Simulation summary

LDA gives GaAlAsSb (R3m) a hole effective mass m$_{h}$* harmonically averaged over directions of 0.120 m_e, a G$_{VRH}$ of 37.99 GPa, a VRH-averaged elastic modulus E of 95.13 GPa, an elastic stiffness coefficient c$_{11}$ of 121.9 GPa and an elastic stiffness coefficient c$_{12}$ of 38.82 GPa.
PET-OMat-S (machine-learned potential) gives Al$_{3}$Co$_{3}$Ti$_{2}$ (P-4m2, no. 115) an elastic stiffness coefficient c$_{44}$ of 82.60 GPa and a Poisson's ratio (Voigt–Reuss–Hill average) of 0.341.
LDA predicts that TaZrC$_{2}$ (P4/mmm, no. 123) (-0.8% biaxial strain in the (001) plane) has a density of states N(E) averaged over approximately E$_{F}$ ± 0.2 eV of 0.285 states/eV per atom and an average v$_{F}$ of 7.457 10⁵ m/s.
Stillinger-Weber (force field) gives wurtzite ZnS (P6$_{3}$mc, no. 186) a softest optical mode frequency at q = 0 (negative if unstable) of 84.92 1/cm.
HSE06@PBE gives YB$_{3}$O$_{6}$ (Ibam, no. 72) (-1.2% biaxial strain in the (100) plane) a theoretical E$_{g}$ of 7.08 eV.
PET-OMat-S (machine-learned potential) predicts that antiperovskite GaCr$_{3}$N has a softest optical mode frequency at q = 0 (negative if unstable) of 92.40 1/cm.
LDA predicts that AlB$_{5}$As$_{6}$ (P-6m2, no. 187) has a formation enthalpy of 0.64 eV/atom.
PBE+D3(BJ) gives PtS$_{2}$ (P-3m1, no. 164) a volume per atom of 17.3 Å^3/atom. Experimentally, it has a volume of 18.26 Å³/atom (diffraction).
PBE gives AlN (+0.75% biaxial strain in the (0001) plane) a volume per atom of 10.7 Å^3/atom. Experiment gives unstrained AlN (P63mc) a volume of 10.43 Å³/atom (diffraction).
LDA predicts that Bi5AsSe3Te3 (P3m1) has a formation enthalpy of -0.25 eV/atom.
PBE gives Ca$_{2}$Mg$_{4}$AsBi$_{3}$ (Cm, no. 8) (+2.4% uniaxial strain along [001], other dimensions held) a hole effective mass m$_{h}$* harmonically averaged over directions of 0.087 m_e, an energy relative to the unstrained structure of 3.601 meV atom⁻¹ and a uniaxial stress (tension positive) of 1.657 GPa.
PBE gives NbTaLi$_{2}$O$_{6}$ (R3, no. 146) (remark: doubtful) an electron effective mass of 1.21 m_e.